First-principles data

DFT-HSE06 gives Mn$_{2}$FeC$_{6}$As$_{6}$ [P$\bar{3}$1m] a calculated electronic band gap of 0.67 eV. HISS predicts that TiPdIn [Cmcm] has a calculated electronic band gap of 0.00 eV. DFT-PBEsol gives Cu$_{6}$GaGe [P$\bar{6}$m2] (on the lattice of Cu6SnGe) a calculated electronic band gap of 0.00 eV. DFT-HSE06 predicts that BaMgSe$_{2}$ [Cmcm] (on the lattice of BaMgS2) has a calculated electronic band gap of 2.57 eV. HSE06+D3 predicts that Bi2OS2 [P4/nmm] (+2% biaxial strain in the (001) plane) has a calculated electronic band gap of 1.29 eV. When unstrained Bi2OS2 (tetragonal layered, CeOBiS2 type, P4/nmm) is measured, the band gap is 0.99 eV (powder, diffuse reflectance). DFT (LDA) predicts that TiPt$_{6}$Pd [P4/mmm] (-1% biaxial strain in the (001) plane) has a calculated electronic band gap of 0.00 eV. DD-RSH-CAM predicts that InGeTe$_{3}$ [P$\bar{3}$1m] has a calculated electronic band gap of 1.09 eV. DFT-r2SCAN gives HgSnSe [P3m1] (remark: doubtful: the gap is so narrow that the bands may be crossed or inverted) a calculated electronic band gap of 0.14 eV. DFT-r2SCAN gives Cu3Au-type VIr$_{3}$ (+3% uniaxial strain along [001]) a calculated electronic band gap of 0.00 eV. rev-vdW-DF2 gives Cs$_{2}$Ca$_{2}$SbBi [P4mm] a calculated electronic band gap of 1.30 eV. revPBE0+SOC predicts that CdZnSi$_{2}$SbP$_{3}$ [P1] (at 8 GPa) has a calculated electronic band gap of 2.08 eV. DFT-HSE06 gives ScWN$_{3}$ [Pm] a calculated electronic band gap of 1.41 eV. DFT-HSE06 gives Na$_{3}$Li$_{3}$TePo$_{2}$ [Imm2] (+2.25% uniaxial strain along [001], other dimensions held) a calculated electronic band gap of 2.43 eV. DFT (LDA) predicts that InGa$_{3}$AlP$_{5}$ [R3m] (on the lattice of InGa3AlAs5) has a calculated electronic band gap of 0.36 eV. HSE06+D3(BJ) predicts that In$_{2}$GaTeSe$_{2}$ [P3m1] (+0.8% uniaxial strain along [11-20]) has a calculated electronic band gap of 0.76 eV. Hartree-Fock gives SrAl2C2 [P-3m1] (+0.8% biaxial strain in the (0001) plane) a calculated electronic band gap of 6.88 eV. DFT-HSE06 predicts that ZrGe$_{2}$S$_{2}$Se$_{4}$ [C2] (on the lattice of ZrHf2S2Se4) (remark: doubtful) has a calculated electronic band gap of 0.46 eV. DFT-HSE06 gives ordered MgS$_{0.5}$Se$_{0.5}$ [P$\bar{4}$m2] (+1.5% biaxial strain in the (100) plane) a calculated electronic band gap of 3.67 eV. DFT-HSE06 gives anatase (titania) (+1.5% uniaxial strain along [100]) a calculated electronic band gap of 3.58 eV. When unstrained TiO2 (anatase, I41/amd) is measured, the band gap is 3.28 eV (commercial powder, 9 m2/g). PBEsol+D3(BJ) gives zinc-blende InP [F-43m] a calculated electronic band gap of 0.46 eV. As measured, it has a band gap of 1.35 eV (cubic (-43m)). DFT (LDA) predicts that Hg4Se3S [Amm2] (at 4 GPa) has a calculated electronic band gap of 0.00 eV. DFT-HSE06 gives LaCo$_{2}$PbSi [I4mm] a calculated electronic band gap of 0.00 eV. DD-r2SCANH predicts that ordered Mg$_{0.25}$Zn$_{0.75}$O [P$\bar{4}$3m] has a calculated electronic band gap of 3.85 eV. As measured, Mg0.25Zn0.75O (alloy, wurtzite, P63mc) has a band gap of 3.8 eV (film, 300 K, optical absorption). DFT-HSE06 gives IrAl [P3m1] (on the lattice of NiAl) a calculated electronic band gap of 0.00 eV. DFT-PBEsol predicts that Ba2LaRuO6 [R-3] (biaxial ε_∥ = +1.5%, (0001) plane) (remark: not the ground state) has a calculated electronic band gap of 0.16 eV. DFT-HSE06 predicts that ZrSn$_{3}$Se$_{8}$ [P2/m] (remark: doubtful) has a calculated electronic band gap of 0.34 eV. DFT-HSE06 gives NaLa2TaS4O2 [P1] a calculated electronic band gap of 2.46 eV. evGW0@r2SCAN gives tetragonal PTO [P4mm] (+2% uniaxial strain along [100]) a calculated electronic band gap of 3.93 eV. DFT-r2SCAN predicts that wolframite-type scandium niobate has a calculated electronic band gap of 3.99 eV. In the lab, it shows a band gap of 4.8 eV (monoclinic wolframite-type, powder, UV-vis diffuse reflectance). DFT-HSE06 predicts that SrCaZn$_{2}$Cl$_{8}$ [I$\bar{4}$] has a calculated electronic band gap of 5.85 eV. DFT-HSE06 gives SrMgSb [I4/mmm] a calculated electronic band gap of 0.00 eV. DFT (LDA) predicts that Sc2Pt2Ni2ZnIn [P-4m2] has a calculated electronic band gap of 0.00 eV.